Simulation summary

Task: estimate the DFT (PBEsol) result for RbCeS2 (space group R-3m) (+2.4% [1-100] uniaxial strain).
Answer: unit cell dimension c 22.53 Å, ρ_calc 4.171 g cm⁻³, average nearest-neighbor distance 2.959 Å, minimum first-shell coordination distance d_min of Rb 3.329 Å, first-shell Rb bond distance (max.) 3.345 Å and mean ε_trans -0.534 %
As measured, unstrained RbCeS2 (alpha-NaFeO2 type delafossite, R-3m) has a = 4.252, c = 22.914 Å (300 K, synchrotron x-ray and neutron powder co-refinement).

Q: What does rMS-RPBEl give for TiIr2In (space group P4/mmm)?
A: The heat of formation is -0.5 eV per atom.

Q: What does DFT (r2SCAN) give for Na4Pt2S2TeSe (space group Cm) (remark: without LO-TO splitting)?
A: The highest phonon wavenumber at q = 0 (without LO–TO splitting) is 321 1/cm.

Task: estimate the PET-MAD-S 1.6 (machine-learned potential) result for ZrNbAl3Ga (space group R3m).
Answer: Voigt–Reuss–Hill shear modulus 96.17 GPa, Young's modulus (Voigt–Reuss–Hill average) 231.3 GPa, Γ-point frequency of the computational cell's topmost phonon branch 520.9 1/cm, mixing enthalpy with respect to F-43m ZrNbAl4 and F-43m ZrNbGa4 -18.53 meV per atom, ν_VRH 0.203 and longitudinal wave velocity of the polycrystalline aggregate 6.728 km s⁻¹

Task: estimate the r2SCAN+D3(BJ)-ATM result for Cu2Ga2SeS3 (space group C2).
Answer: cell volume per atom 19 Å^3/atom

Task: estimate the DFT (r2SCAN) result for Cu2Ga2Al (space group P-3m1).
Answer: cell volume per atom 15 Å^3/atom

Q: What does DFT (PBEsol) give for Ag4Si (space group Cmmm)?
A: The cell volume per atom is 17 Å^3/atom.

Q: What does DFT-LDA give for NiMoF6 (space group R-3) (remark: doubtful: it relaxed to a cell whose proportions differ from the given one's by over 8%)?
A: The cell volume per atom is 11 Å^3/atom.